Computed values

r2SCAN predicts that inverse Heusler GaFeMn$_2$ (F-43m, #216) ((001)-plane biaxial strain: -3%) (remark: doubtful) has a ρ of 7.876 g/cm3, a mean distance to the closest neighbouring atom of 2.530 Å, a d$_{min}$(Mn–first shell) of 2.530 Å, a longest Mn–X distance (X = first-shell neighbor) of 2.530 Å and an out-of-plane strain normal to (001) of 5.722 %. HSEsol gives tetragonal Al$_2$AgLiSe$_4$ (I-4, #82) an elastic constant C$_{33}$ of 64.41 GPa, an elastic constant C$_{44}$ of 27.70 GPa, a Poisson's ratio (Hill) of 0.328, a v$_L$ (polycrystal) of 4.223 km/s, a polycrystalline transverse sound velocity of 2.135 km/s and a Debye temperature Θ$_D$ from the average sound velocity of 249.6 K. LDA predicts that rhombohedral ordered ScSb$_{0.5}$As$_{0.5}$ (R-3m, #166) has an enthalpy of formation of -1.2 eV/atom. PBEsol predicts that tetragonal GaCuMg$_2$Se$_4$ (I-42m, #121) (+1.6% [110] uniaxial strain) (remark: without LO-TO splitting) has a highest Γ-point phonon frequency of 297 cm-1. r2SCAN+rVV10 gives SnMoTe4 (Cm) a V/N of 28 Å³/atom. HSE06 predicts that monoclinic VNbB$_8$ (C2/m, #12) has a DOS near E$_F$ (about ±0.2 eV) of 0.255 states/eV per atom. PBE0 gives trigonal GaInScN$_3$ (P3m1, #156) (+1.5% [0001] uniaxial strain) a calculated E$_g$^dir of 3.419 eV. HSE03 gives Sn3Cu2In (P-6m2) (on the lattice of Ag3Cu2In) a calculated band gap of 0.0 eV. GFN1-xTB (tight binding) gives orthorhombic GaInPAs (Pmm2, #25) (remark: without LO-TO splitting) a highest Γ-point phonon frequency of 351 cm-1. When unstrained BP (zincblende, F-43m) is measured, the static permittivity is 11 (300 K). SOGGA11 gives wurtzite BP (-1.2% [0001] uniaxial strain) a static dielectric constant κ of 10. r2SCAN+D3(BJ) gives orthorhombic Na$_3$HF$_2$ (Immm, #71) (+1.6% [001] uniaxial strain) a calculated band gap of 5.0 eV. GFN1-xTB (tight binding) gives monoclinic ordered Ge$_{0.5}$Si$_{1.5}$C$_3$ (Cm, #8) (pressure: 10 GPa) (remark: doubtful: it relaxed to a cell whose proportions differ from the given one's by over 8%) a DOS near E$_F$ (about ±0.2 eV) of 0.358 states/eV per atom. HSE06 predicts that Sr2Ca2SiGeO8 (C2) has a ρ of 3.967 g/cm3, a mean distance to the closest neighbouring atom of 1.899 Å, a lattice parameter along the a axis of 6.343 Å, a b lattice parameter of 10.12 Å, a cell parameter along the c axis of 7.058 Å and a cell angle beta (conventional cell) of 116.5 °. HSE06+BSE predicts that zinc-blende BeS (biaxially strained by +2% in the (111) plane, cell otherwise fixed) has an index of refraction n at a wavelength of 589 nm accounting for electron-hole attraction of 2.492. Experimentally, Ba2BiNbO6 (double perovskite, R-3) has a band gap of 2.8 eV (film, 300 K, UV-vis-NIR absorption). GW (G₀W₀@r2SCAN) predicts that Ba2BiNbO6 (C2/m) has a calculated band gap of 3.0 eV. AM05 gives cubic AlLaCl$_6$ (Fm-3m, #225) a K$_0$ of 40 GPa. Experimentally, unstrained InAg3 (Pm-3m) has a volume of 17.79 Å³/atom (diffraction). WC predicts that alpha′-InAg$_3$ (+0.5% [111] uniaxial strain) (remark: doubtful: the k-mesh, or the interpolation on it, may be too coarse) has a V/N of 18 Å³/atom. PBEsol predicts that orthorhombic Mo$_3$W$_2$Nb (Amm2, #38) has a K$_0$ of 278 GPa. rigid-ion Morse (force field) gives thortveitite-type Sc$_2$Ge$_2$O$_7$ ((100)-plane biaxial strain: +0.75%) a V/N of 13 Å³/atom. AM05 predicts that orthorhombic Al$_3$AgLa$_2$CaGe$_2$ (Amm2, #38) has a V/N of 22 Å³/atom. HSE06 predicts that tetragonal ZnIrMg (I4mm, #107) (remark: doubtful: it includes the strain energy of another functional's geometry) has an enthalpy of formation of -0.4 eV/atom. Experimentally, MgCN2 (R-3m) has a formation enthalpy of -60.3 kcal/mol (298 K). PBEsol gives tetragonal MgCN$_2$ (I-42d, #122) an enthalpy of formation of -0.6 eV/atom. rVV10 gives orthorhombic Y$_2$OS$_2$ (Cmc2$_1$, #36) a lowest zone-center optical phonon frequency (negative if imaginary) of 102.9 cm-1. PBEsol predicts that cubic VTl$_2$F$_6$ (Fm-3m, #225) (remark: doubtful: the average over energy may be far from the value at the Fermi level itself, and can even change the other way) has a DOS near E$_F$ (about ±0.2 eV) of 0.871 states/eV per atom. LAK predicts that TiB (Pnma) has a DOS near E$_F$ (about ±0.2 eV) of 0.436 states/eV per atom. HSE06 gives orthorhombic AuK$_2$Br$_2$Cl$_2$ (Cmmm, #65) (biaxially strained by -1.5% in the (001) plane, cell otherwise fixed) a calculated band gap of 0.0 eV. r2SCAN gives hexagonal CuKS (P6$_3$/mmc, #194) a directionally averaged hole effective mass (harmonic mean) of 0.326 mₑ. DD-RSH-CAM predicts that cubic SrF2 (Fm-3m) has a calculated band gap of 13.2 eV. HSE06 gives monoclinic Zr$_2$Hf$_2$Sc (C2/m, #12) a DOS near E$_F$ (about ±0.4 eV) of 1.075 states/eV per atom and a maximum phonon frequency at Γ (simulation cell) of 193.6 cm-1. r2SCAN predicts that 2H-Si$_{0.5}$Ge$_{0.5}$ (pressure: 1 GPa) has a V/N of 21 Å³/atom. r2SCAN predicts that rhombohedral Al$_3$FeTaZr (R3m, #160) has a ρ of 7.109 g/cm3, a mean distance to the closest neighbouring atom of 2.684 Å, a lattice parameter along the a axis of 5.172 Å, a cell parameter along the c axis of 12.37 Å and a mean distance between the tantalum site and the 16 closest atoms of 3.042 Å. PBEsol gives cubic NiCo$_3$ (Pm-3m, #221) (remark: without LO-TO splitting) a highest Γ-point phonon frequency of 260 cm-1.